First-principles data

## Ga$_{5}$In$_{2}$As$_{6}$Sb (R3m)
PET-OMAD-S (machine-learned potential) results
atomic volume: 25.1 Å³/atom

## CuAuBa$_{2}$ (R3m), -2.4% uniaxial deformation along [1$\bar{1}$00]
TM results
density of states N(E) averaged over approximately E$_{F}$ ± 0.2 eV: 0.713 states/eV per atom
Fermi velocity averaged over the Fermi surface: 3.328 10⁵ m/s

## RuCo$_{3}$Y$_{2}$P$_{4}$ (C222)
PET-OMat-S (machine-learned potential) results
shear sound speed (polycrystalline): 3.702 km s⁻¹
θ$_{D}$ from elastic constants: 504.3 K

## HgNiPt$_{4}$ (P4/mmm)
PBEsol results
calculated band gap E$_{g}$: 0.00 eV

## Rb$_{2}$HI (P4/mmm)
DD-PBE0 results
calculated band gap E$_{g}$: 5.12 eV

## BaY (Cmmm)
HSE06 results
heat of formation: 0.33 eV per atom

## SnNa$_{2}$GeCl$_{6}$ (R3), keeping the Na$_{2}$SnGeBr$_{6}$ lattice
EV93 results
calculated lowest direct bandgap: 3.896 eV

## BaCaPt2O6 (Amm2)
SevenNet-l3i5 (machine-learned potential) results
bulk modulus B: 131 GPa

## Pt$_{5}$Ti (Cmmm)
MS-B86bl results
remark: doubtful: it includes the strain energy of another functional's geometry
heat of formation: -0.67 eV per atom

## L12 FeNi$_{3}$ (Pm$\bar{3}$m)
LDA results
density of states N(E) averaged over approximately E$_{F}$ ± 0.2 eV: 0.760 states/eV per atom
Fermi velocity averaged over the Fermi surface: 2.873 10⁵ m/s
spin polarization near the Fermi level: -58.44 %
largest on-site spin moment: 2.795 μ_B
lab value: ordered moment = 2.99 μB (Cu3Au type, for Fe, ordered state)

## AuRhMg$_{4}$ (P4/mmm)
r2SCAN+SOC results
density of states N(E) averaged over approximately E$_{F}$ ± 0.2 eV: 0.255 states/eV per atom

## NbScCa$_{2}$O$_{6}$ (Fm$\bar{3}$m)
PBEsol results
lowest optical phonon frequency at Γ (imaginary shown as negative): -230.4 cm⁻¹
orientationally averaged electronic relative permittivity ε$_{r}$,∞: 5.023
orientationally averaged refractive index in the long-wavelength limit: 2.241
birefringence n$_{∥}$ − n$_{⊥}$ relative to the optic axis: 0.000

## CaAl2O4 (P21/m), +2.4% uniaxial strain along [100]
r2SCAN results
atomic volume: 10.5 Å³/atom
lab value: unstrained CaAl2O4 (P21/c): volume = 12.76 Å³/atom (diffraction)

## Ti$_{6}$SiAs (Pm$\bar{3}$)
HSEsol results
calculated band gap E$_{g}$: 0.00 eV

## HfPt5 (Cmmm)
AM05 results
heat of formation: -0.75 eV per atom

## PNO$_{2}$F$_{6}$ (Cmmm), at a pressure of 2 GPa
TASK results
calculated lowest direct bandgap: 4.048 eV

## InHgCsI$_{6}$ (P312)
LDA results
remark: without LO-TO splitting
ω$_{max}$(Γ): 151 cm⁻¹

## calcite-type GaBO$_{3}$, -0.8% uniaxial deformation along [0001]
HSE06@PBE results
calculated band gap E$_{g}$: 6.10 eV

## In$_{2}$AsN (P4/mmm), at a pressure of 6 GPa
PET-OMat-S (machine-learned potential) results
atomic volume: 17.7 Å³/atom

## MgCu2SnSe4 (I-4), +4.5% shear strain between [110] and [001]
r2SCAN results
lowest optical phonon frequency at Γ (imaginary shown as negative): 58.83 cm⁻¹

## IrV (C2/m)
LDA results
atomic volume: 13.2 Å³/atom
lab value: IrV (P4/mmm): volume = 13.79 Å³/atom (diffraction)

## Hg$_{3}$MgSe$_{3}$Te (P3m1)
r2SCAN results
crystallographic density D$_{x}$: 6.808 g/cm³
average distance from each atom to its closest neighbor: 2.665 angstrom
unit cell dimension a: 4.409 angstrom
c-axis length: 14.35 angstrom
⟨d⟩ from the Hg site to its 4 NNs: 2.726 angstrom

## CuAsS (P$\bar{3}$m1), keeping the CuAsSe lattice
HSE06 results
lowest optical phonon frequency at Γ (imaginary shown as negative): 54.63 cm⁻¹

## Cu$_{2}$SrSiS$_{3}$Se (P1), +0.8% biaxial strain parallel to (001)
r2SCAN results
atomic volume: 21.5 Å³/atom

## BaSrCdAs2 (Cmc21), -1% biaxial strain in the (001) plane
PBEsol results
atomic volume: 29.1 Å³/atom

## SnScLa$_{2}$N (P4/mmm)
PBEsol results
ρλ product along [001]: 12.72 10⁻¹⁶ Ω m²
polycrystalline Poisson's ratio ν (Hill average): 0.282
polycrystalline longitudinal elastic wave velocity v$_{l}$: 4.666 km s⁻¹
shear sound speed (polycrystalline): 2.570 km s⁻¹
θ$_{D}$ from elastic constants: 299.3 K

## rutile SnO$_{2}$, +1.2% uniaxial deformation along [001]
GW (G₀W₀@r2SCAN) results
calculated lowest direct bandgap: 2.856 eV
lab value: unstrained SnO2 (P42/mnm): band gap = 3.6 eV (bulk)

## Hg2SnPbAs4 (I-42m)
LDA results
heat of formation: 0.06 eV per atom

## Al$_{3}$Sc$_{3}$P$_{2}$O$_{6}$ (C2/m)
r2SCAN+D3(BJ)-ATM results
m$_{h}$* (harmonic average over directions): 0.559 m_0
Γ-point frequency of the computational cell's topmost phonon branch: 650.2 cm⁻¹

## In2CoSn (P63/mmc)
r2SCAN results
remark: doubtful
atomic volume: 20.7 Å³/atom

## wurtzite ZnSe (P63mc)
SOGGA11 results
calculated band gap E$_{g}$: 1.80 eV
lab value: band gap = 2.83 eV (wurtzite)

## FeRuZrSi (Imm2)
HISS results
atomic volume: 13.7 Å³/atom